First-principles data

crystal	symmetry	system	measured	functional	remark	result
MoRu	Pm-3m	-	-	DFT (PBEsol)	doubtful	N(E) within ~0.2 eV of EF 1.948 states/eV per atom; electron spin polarization in an energy window around EF 16.41 %; largest atomic spin magnetic moment 0.315 μB
beta-molybdenum monoboride	-	+3.6% biaxial strain in the (100) plane	-	DFT (PBEsol)	-	N(E) within ~0.2 eV of EF 0.484 states/eV per atom; Fermi velocity averaged over the Fermi surface 5.603 10⁵ m/s; elastic strain energy 48.05 meV atom⁻¹; half-trace of the in-plane stress tensor (compression negative) 20.00 GPa
FePdCu2	P4mm	+2% uniaxial strain along [100]	-	DFT (r2SCAN)	-	unit-cell edge length c 6.924 Å; ρ 9.475 g cm⁻³; mean nearest-neighbour distance 2.541 Å; minimum first-shell distance around Fe 2.557 Å; longest center-to-vertex distance in the Fe coordination polyhedron 2.730 Å; average transverse strain -0.752 %
AgAlSe2	P-4m2	-	AgAlSe2 (I-42d): volume = 23.83 Å³/atom (diffraction)	DFT (PBEsol)	-	volume per atom 24.1 Å³ per atom